DFT results

When HfGe2N4 (P4_122) is calculated with hybrid DFT (HSE06), the calculated E_g is 1.66 eV.
We ran r2SCAN+rVV10 on the (10-10) surface of hexagonal Li2O2 (P63/mmc) and found that its surface energy γ is 0.85 J/m2.
When CsCuPTe2Se (P21/c) is calculated with DFT (r2SCAN), the atomic volume is 33.0 Å³ per atom.
We ran DFT (r2SCAN) on the (10-2) surface of Zn3Be2Te5 (C2) and found that its surface energy γ is 0.36 J/m2.
When Ag2S3 (Fdd2) is calculated with r2SCAN+rVV10, the density ρ is 4.64 g/cm^3, the E_compound − E_competing phases is 113 meV/atom and the cohesive energy (E_coh) is 3.10 eV/atom.
When Ba7SrCaSi12O15(CN2)6N8 (P1) (gap: own, wavelength: 546, thickness: 500) is calculated with r2SCAN with independent particles and PBE0's gap, where absorption reaches 1 per μm (remark: by direct transitions alone, 0.14 eV above the indirect gap), the optical absorption edge taken at α = 1 μm⁻¹ is 5.87 eV.
When PbBiTe4 (R-3m) (temperature: 600, bands: hse06, carriers: holes, doping: 19) is calculated with perturbation theory (r2SCAN), the ε_∞ used in AMSET is 25.1.
Experimentally, SiO2 (P6222) has a volume of 13.23 Å³/atom (diffraction). We ran DFT (r2SCAN) on β-quartz SiO2 and found that its atomic volume is 13.7 Å³ per atom.